Calculated properties

We ran HSE06@PBE on rock-salt LiCl ((001) plane strained biaxially by +2.4%) and found that its calculated band gap Eg is 7.63 eV. In experiments on unstrained LiCl (NaCl structure, Fm-3m), the band gap is 9.5 eV (approximate value).
We ran LDA on ordered Sc₀.₅Ga₀.₅N [P3m1, trigonal] (at p = 10 GPa) and found that its calculated band gap Eg is 2.43 eV.
When Li₂HI [P4/mmm, tetragonal] is calculated with LDA, the calculated band gap Eg is 2.66 eV.
When Mg₂Ag₂BiSb [P-4m2, tetragonal] is calculated with LDA, the calculated band gap Eg is 0.00 eV.
When ScInN2 [P4/nmm] is calculated with SCAN, the calculated band gap Eg is 0.88 eV.
We ran WC on NaCl-type InTe and found that its calculated band gap Eg is 0.00 eV. Experimentally, InTe (tetragonal TlSe-type, I4/mcm) has a band gap of 0.4 eV (77 K, scanning tunnelling spectroscopy).
When Hf₂Si [I4/mcm, tetragonal] (in the unit cell of Hf₂Ge) is calculated with LDA, the calculated band gap Eg is 0.00 eV.
When BeZn₂S₂Se [P3m1, trigonal] ((0001) in-plane biaxial strain of +3%, no out-of-plane cell relaxation) is calculated with HSE06@PBE, the calculated band gap Eg is 2.96 eV.
We ran GW (G0W0 from PBE) on AlBNP [P3m1, trigonal] ((0001) plane strained biaxially by +0.8%) and found that its calculated band gap Eg is 2.26 eV.
We ran PBEsol on zinc-blende GaAs [F-43m, cubic] (at p = 1 GPa) and found that its calculated band gap Eg is 0.48 eV. In experiments on GaAs (zincblende, F-43m) at ambient pressure, the band gap is 1.4 eV.
When B2 RuGa [Pm-3m] (at 6 GPa) is calculated with LDA, the calculated band gap Eg is 0.00 eV.
We ran PBEsol on ZrTaC₂ [P4/mmm, tetragonal] (superlattice with 1/1 periodicity) and found that its calculated band gap Eg is 0.00 eV.